DFT results

| crystal | space group | case | experiment | functional | remark | result |
|---|---|---|---|---|---|---|
| indium antimonate | P2_1/c, monoclinic | at 300 kelvin | - | r²SCAN | - | lattice thermal conductivity (a) 20 W/(m K); lattice thermal conductivity (b) 19 W/(m K); lattice thermal conductivity (c) 22 W/(m K) |
| AlScMnS4 | Imma, orthorhombic | at 600 kelvin | - | r²SCAN | - | lattice thermal conductivity (a) 2.9 W/(m K); lattice thermal conductivity (b) 3.3 W/(m K); lattice thermal conductivity (c) 2.9 W/(m K) |
| CrCa2N3 | P-1, triclinic | at 300 kelvin | - | r²SCAN | - | lattice thermal conductivity 5.9 W/(m K); isotopically pure lattice thermal conductivity 5.9 W/(m K); lattice thermal conductivity in 100 nm grains 4.4 W/(m K); lattice thermal diffusivity 2.6 mm²/s; isochoric heat capacity 2.31 MJ/(m³ K); heat capacity weighted anharmonic linewidth percent of frequency 1.8 |
| monoclinic strontium aluminate | - | at 600 kelvin | - | r²SCAN | - | lattice thermal conductivity 1.9 W/(m K); isotopically pure lattice thermal conductivity 1.9 W/(m K); lattice thermal conductivity in 100 nm grains 1.7 W/(m K); lattice thermal diffusivity 0.69 mm²/s; isochoric heat capacity 2.71 MJ/(m³ K); heat capacity weighted anharmonic linewidth percent of frequency 4.7 |
| Na2CeS3 | C2/m | at 300 K | - | r²SCAN | - | lattice thermal conductivity 1.8 W/(m K); isotopically pure lattice thermal conductivity 1.8 W/(m K); lattice thermal conductivity in 100 nm grains 1.4 W/(m K); lattice thermal diffusivity 1.1 mm²/s; isochoric heat capacity 1.66 MJ/(m³ K); heat capacity weighted anharmonic linewidth percent of frequency 3.1 |
| V2MnO5 | Cmcm, orthorhombic | at 600 kelvin | - | r²SCAN+U | - | lattice thermal conductivity 4.9 W/(m K); isotopically pure lattice thermal conductivity 4.9 W/(m K); lattice thermal conductivity in 100 nm grains 3.7 W/(m K); lattice thermal diffusivity 1.4 mm²/s; isochoric heat capacity 3.35 MJ/(m³ K); heat capacity weighted anharmonic linewidth percent of frequency 5.4 |
| GaInMgS4 | I-4, tetragonal | at 300 kelvin | - | r²SCAN | - | lattice thermal conductivity (a) 7.7 W/(m K); lattice thermal conductivity (b) 7.7 W/(m K); lattice thermal conductivity (c) 9.2 W/(m K) |
| chalcopyrite CdSiSb2 | - | at 600 kelvin | - | r²SCAN+rVV10 | - | lattice thermal conductivity 2.5 W/(m K); isotopically pure lattice thermal conductivity 2.5 W/(m K); lattice thermal conductivity in 100 nm grains 1.5 W/(m K); lattice thermal diffusivity 1.8 mm²/s; isochoric heat capacity 1.36 MJ/(m³ K); heat capacity weighted anharmonic linewidth percent of frequency 2.5 |
| CrAsS3 | Pnma, orthorhombic | at 300 kelvin | - | r²SCAN+rVV10 | - | lattice thermal conductivity (a) 2.3 W/(m K); lattice thermal conductivity (b) 16 W/(m K); lattice thermal conductivity (c) 1.6 W/(m K) |
| MnSrSbO6 | P312, trigonal | at 300 kelvin | - | r²SCAN+U | - | lattice thermal conductivity (a) 3.1 W/(m K); lattice thermal conductivity (b) 3.1 W/(m K); lattice thermal conductivity (c) 2.5 W/(m K) |
| tritin tetroxide | P4_2/mbc, tetragonal | at 600 kelvin | - | r²SCAN | - | lattice thermal conductivity 3.4 W/(m K); isotopically pure lattice thermal conductivity 3.4 W/(m K); lattice thermal conductivity in 100 nm grains 2.4 W/(m K); lattice thermal diffusivity 1.4 mm²/s; isochoric heat capacity 2.34 MJ/(m³ K); heat capacity weighted anharmonic linewidth percent of frequency 3.9 |
| Gd2Hf2O7 | C2/m | at 300 K | Gd2Hf2O7 (Fd-3m): thermal conductivity 1.8 W/(m K) (polycrystal, 295 K) | r²SCAN | - | lattice thermal conductivity (a) 6.3 W/(m K); lattice thermal conductivity (b) 5.1 W/(m K); lattice thermal conductivity (c) 5.7 W/(m K) |
| FeLaBa2O6 | Fm-3m, cubic | at 300 kelvin | - | r²SCAN+U | - | lattice thermal conductivity 3.5 W/(m K); isotopically pure lattice thermal conductivity 3.6 W/(m K); lattice thermal conductivity in 100 nm grains 3.0 W/(m K); lattice thermal diffusivity 1.5 mm²/s; isochoric heat capacity 2.34 MJ/(m³ K); heat capacity weighted anharmonic linewidth percent of frequency 2.5 |
| Ba2Zn2Ga2Cr7Sn2O22 | P-3m1 | at 300 K | - | r²SCAN+U | metallic, and in good metals electrons carry most of the heat; the lattice part leaves out scattering by electrons, so may be too high | lattice thermal conductivity 5.8 W/(m K); isotopically pure lattice thermal conductivity 6.0 W/(m K); lattice thermal conductivity in 100 nm grains 3.9 W/(m K); lattice thermal diffusivity 2.2 mm²/s; isochoric heat capacity 2.69 MJ/(m³ K); heat capacity weighted anharmonic linewidth percent of frequency 1.1 |
| LaCaAsTe | R3m, rhombohedral | at 300 kelvin | - | r²SCAN+rVV10 | - | lattice thermal conductivity (a) 6.0 W/(m K); lattice thermal conductivity (b) 6.0 W/(m K); lattice thermal conductivity (c) 4.6 W/(m K) |
| ZnCaP | C2/m, monoclinic | at 600 kelvin | - | r²SCAN | - | lattice thermal conductivity (a) 3.1 W/(m K); lattice thermal conductivity (b) 2.5 W/(m K); lattice thermal conductivity (c) 2.1 W/(m K) |
| Rh2BaGe4S6 | Pbca, orthorhombic | at 300 kelvin | - | r²SCAN | - | lattice thermal conductivity (a) 4.5 W/(m K); lattice thermal conductivity (b) 2.4 W/(m K); lattice thermal conductivity (c) 3.9 W/(m K) |
| copper(II) sulfate | C2/c, monoclinic | at 600 kelvin | - | r²SCAN | - | lattice thermal conductivity (a) 3.6 W/(m K); lattice thermal conductivity (b) 1.2 W/(m K); lattice thermal conductivity (c) 2.6 W/(m K) |
| MgFeTi4O10 | Amm2 | at 300 K | - | r²SCAN+U | - | lattice thermal conductivity 7.6 W/(m K); isotopically pure lattice thermal conductivity 7.6 W/(m K); lattice thermal conductivity in 100 nm grains 4.8 W/(m K); lattice thermal diffusivity 2.8 mm²/s; isochoric heat capacity 2.68 MJ/(m³ K); heat capacity weighted anharmonic linewidth percent of frequency 3.0 |
| LiNbO3-type zinc metastannate | R3c, rhombohedral | at 600 kelvin | - | r²SCAN | - | lattice thermal conductivity (a) 3.7 W/(m K); lattice thermal conductivity (b) 3.7 W/(m K); lattice thermal conductivity (c) 4.1 W/(m K) |
| HgTlAsS3 | Cmce, orthorhombic | at 300 kelvin | - | r²SCAN+rVV10 | - | lattice thermal conductivity 0.49 W/(m K); isotopically pure lattice thermal conductivity 0.49 W/(m K); lattice thermal conductivity in 100 nm grains 0.43 W/(m K); lattice thermal diffusivity 0.31 mm²/s; isochoric heat capacity 1.55 MJ/(m³ K); heat capacity weighted anharmonic linewidth percent of frequency 5.8 |
| SnCaBa | Pnma, orthorhombic | at 300 kelvin | - | r²SCAN | - | lattice thermal conductivity 1.6 W/(m K); isotopically pure lattice thermal conductivity 1.6 W/(m K); lattice thermal conductivity in 100 nm grains 1.2 W/(m K); lattice thermal diffusivity 1.5 mm²/s; isochoric heat capacity 1.06 MJ/(m³ K); heat capacity weighted anharmonic linewidth percent of frequency 1.4 |
| MnLa2N3 | Immm, orthorhombic | at 600 kelvin | - | r²SCAN | - | lattice thermal conductivity (a) 4.4 W/(m K); lattice thermal conductivity (b) 5.8 W/(m K); lattice thermal conductivity (c) 4.3 W/(m K) |
| PtMgCa2O6 | P2_1/c, monoclinic | at 600 kelvin | - | r²SCAN | - | lattice thermal conductivity (a) 2.6 W/(m K); lattice thermal conductivity (b) 2.6 W/(m K); lattice thermal conductivity (c) 2.9 W/(m K) |